PBEsol run on Sb4N5 (space group #87) finished: density of states within about 0.2 eV of the Fermi level = 0.266 states/eV per atom
PET-OMat-S (machine-learned potential) run on barium indium niobate (space group #123), pressurized to 3 GPa finished: volume = 14.7 Å³/atom
HSE06 run on thallium lead iodide (space group #221) finished: theoretical band gap = 2.00 eV; vs measured: TlPbI3 (Cmcm): band gap = 2.25 eV (single crystal)
PBE run on MnP-type nickel monosilicide, pressurized to 2.5 GPa finished: volume = 12.1 Å³/atom; vs measured: NiSi (Pnma) at ambient pressure: volume = 12.15 Å³/atom (diffraction)
PET-OMat-S (machine-learned potential) run on Al2GaSb2As (space group #156) finished: elastic constant C44 = 26.71 GPa, Poisson's ratio (Hill average) = 0.254, Vickers hardness (empirical estimate) = 4.491 GPa, longitudinal speed of sound in a polycrystal = 4.554 km/s, transverse speed of sound in a polycrystal = 2.616 km/s, elastic Debye temperature = 284.3 K
PBE+D3(BJ) run on Hf2ZrS6 (space group #164), -0.75% uniaxial deformation along [1-100] (remark: without LO-TO splitting) finished: highest zone-center phonon frequency = 349 cm-1
MACE-MPA-0 (machine-learned potential) run on Co3Cu3Sn2 (space group #166) finished: shear modulus (Hill average) = 33.24 GPa, Young's modulus (Hill average) = 92.84 GPa, elastic constant C11 = 241.7 GPa, elastic constant C12 = 106.0 GPa, elastic constant C13 = 93.09 GPa, elastic constant C33 = 278.1 GPa
PBE+D3(BJ) run on TiTaS3Te (space group #156) finished: volume = 20.1 Å³/atom
PET-OMat-S (machine-learned potential) run on HfZrNb2O8 (space group Pmm2) finished: volume = 11.2 Å³/atom
LDA+U run on CoNiF4 (space group #65) finished: net magnetic moment = 0.17 μB/atom
r²SCAN+rVV10 run on ordered AlSe0.5S0.5 (space group #187) finished: theoretical smallest direct gap = 2.699 eV
SevenNet-l3i5 (machine-learned potential) run on VMoN2 (space group P3m1) finished: elastic constant C44 = 104.0 GPa, Poisson's ratio (Hill average) = 0.320, longitudinal speed of sound in a polycrystal = 7.874 km/s, transverse speed of sound in a polycrystal = 4.050 km/s, elastic Debye temperature = 636.0 K